Computed values

Formula, Space group, System, lab value, Method, Remark, Result
rock-salt TiN, Fm-3m, "+1.5% uniaxial strain along [111], other dimensions held", -, PBEsol, -, DOS near E_F (about ±0.2 eV) 0.412 states/eV per atom; avg. Fermi velocity v_F 7.164 10⁵ m/s; strain energy 3.349 meV atom⁻¹; uniaxial stress (tension positive) 7.735 GPa
ordered GeSe₀.₅Te₀.₅, "P4/mmm, no. 123", -, -, PBEsol, -, VRH shear modulus G 46.89 GPa; isotropic Young's modulus in the Voigt–Reuss–Hill (VRH) scheme 112.2 GPa; stiffness matrix element C11 123.5 GPa; stiffness matrix element C12 62.33 GPa; stiffness matrix element C13 0.49 GPa; stiffness matrix element C33 181.1 GPa
rock-salt ScBi, Fm-3m, -, -, PET-MAD-S 1.6 (machine-learned potential), -, formation energy per atom -0.86 eV per atom
CaMn₂As₂, "P-3m1, no. 164", "+2% biaxial strain in the (0001) plane, other dimensions held", -, PBEsol, -, magnetic moment 0.00 μB/atom
Cu₃TaTe₃Se, "R3m, no. 160", +2.4% biaxial strain in the (10-10) plane, -, PBEsol, -, calculated bandgap energy 0.96 eV
MnBiScTe₄, -, sheet, -, PBE, doubtful, E_vac − E_CBM 5.03 eV
InGaAlN₃, "P3m1, no. 156", -, -, PET-MAD-S 1.6+D3(BJ) (machine-learned potential), -, softest optical mode frequency at q = 0 (negative if unstable) 96.68 1/cm
CeB₃C₃, "R3m, no. 160", -, -, r2SCAN, doubtful: it includes the strain energy of another functional's geometry, formation energy per atom -0.20 eV per atom
TaNb₅As₂P₄, "Imm2, no. 44", +1% biaxial strain in the (001) plane, -, SevenNet-l3i5 (machine-learned potential), -, atomic volume 16.9 Å³ per atom
GdAgTi₂O₆, "Pmc2₁, no. 26", -, -, PBE+U, -, unit-cell edge length a 7.797 Å; cell parameter along the b axis 5.418 Å; unit cell dimension c 5.562 Å
Na₂WO₄, "Fd-3m, no. 227", at 5 GPa, "Na2WO4 (Fd-3m) at ambient pressure: volume = 13.59 Å³/atom (298 K, diffraction)", PBE, -, atomic volume 13.1 Å³ per atom
TiGeS2Se2, -, sheet, -, MS2, doubtful, DOS near E_F (about ±0.2 eV) 0.142 states/eV per atom
Cs2PtC2, P-3m1, +3% uniaxial strain along [0001], unstrained Cs2PtC2 (P-3m1): volume = 28.71 Å³/atom (diffraction), PBEsol, -, atomic volume 28.8 Å³ per atom
Ge₂SiN₄, "I-42d, no. 122", "+2% biaxial strain in the (001) plane, other dimensions held", -, PBEsol, -, avg. NN distance r_NN 1.793 Å; distance from germanium to the closest atom in its first coordination shell 1.872 Å; longest Ge–neighbour distance in the first coordination sphere 1.877 Å
In4Al2N3As3, P3m1, -, -, SevenNet-l3i5 (machine-learned potential), -, softest optical mode frequency at q = 0 (negative if unstable) 28.75 1/cm
SnSi7, Pmm2, -, -, r2SCAN, -, calculated minimum direct band gap 0.567 eV
BAl₃As₄, "Amm2, no. 38", -, -, PBEsol, -, hole eff. mass (directional harmonic avg.) 0.185 mₑ
Ti2VCN2, P-3m1, +1.6% uniaxial strain along [0001], -, PBE, doubtful, unit-cell edge length a 2.982 Å; unit cell dimension c 7.442 Å; ρ_calc 5.408 g/cc; avg. NN distance r_NN 2.114 Å; distance from titanium to the closest atom in its first coordination shell 2.136 Å; longest Ti–neighbour distance in the first coordination sphere 2.140 Å
AgSn₂, "R-3m, no. 166", -, -, revPBE, -, calculated bandgap energy 0.00 eV
KCu₂Se₂, "I4/mmm, no. 139", at 1.5 GPa, -, PBEsol, -, DOS near E_F (about ±0.2 eV) 0.564 states/eV per atom
HgCdSSe, Pmm2, -, -, LDA, -, atomic volume 26.2 Å³ per atom
TiWAs₂, "Imm2, no. 44", "+1% biaxial strain in the (010) plane, other dimensions held", -, PET-OMat-S (machine-learned potential), -, "strain energy 3.366 meV atom⁻¹; average in-plane normal stress (+ tensile, − compressive) 3.178 GPa"
hexagonal WN, "P-6m2, no. 187", -, -, PET-OMat-S (machine-learned potential), -, stiffness matrix element C44 87.29 GPa; Poisson's ratio (Hill) 0.337; aggregate compressional wave velocity V_P 5.922 km/s; S-wave velocity of the polycrystalline material 2.938 km/s; Debye temperature from elastic constants 450.2 K
Al₅GaP₆, "P31m, no. 157", -0.8% biaxial strain in the (0001) plane, -, r2SCAN+D3(BJ)-ATM, -, "strain energy 1.709 meV atom⁻¹; average in-plane normal stress (+ tensile, − compressive) -1.708 GPa"
MnFe5, P2/m, +0.5% biaxial strain in the (010) plane, -, PBEsol, -, unit-cell edge length a 2.413 Å; cell parameter along the b axis 3.929 Å; unit cell dimension c 6.865 Å; ρ_calc 8.527 g/cc; avg. NN distance r_NN 2.408 Å; distance from manganese to the closest atom in its first coordination shell 2.409 Å
clinopyroxene CaFeSi₂O₆, -, -1% biaxial strain in the (100) plane, -, PET-OMat-S (machine-learned potential), -, "strain energy 1.083 meV atom⁻¹; average in-plane normal stress (+ tensile, − compressive) -1.534 GPa"
Mn3GaN, Pm-3m, +1.5% biaxial strain in the (001) plane, -, PBEsol, -, magnetic moment 0.61 μB/atom
In₄Ga₄As₇Sb, "Amm2, no. 38", -2.4% uniaxial strain along [100], -, PBE, -, calculated bandgap energy 0.00 eV
CuSbTe2, R3m, -, -, optB88-vdW, -, DOS near E_F (about ±0.2 eV) 0.374 states/eV per atom; avg. Fermi velocity v_F 3.561 10⁵ m/s
WAg, "Cmmm, no. 65", -, -, PBEsol, -, DOS near E_F (about ±0.2 eV) 0.702 states/eV per atom; avg. Fermi velocity v_F 5.343 10⁵ m/s
RuRh, "P-6m2, no. 187", -, -, PBEsol, -, calculated bandgap energy 0.00 eV
CoZn₂O₃, "Cm, no. 8", -, -, LDA, -, formation energy per atom -1.38 eV per atom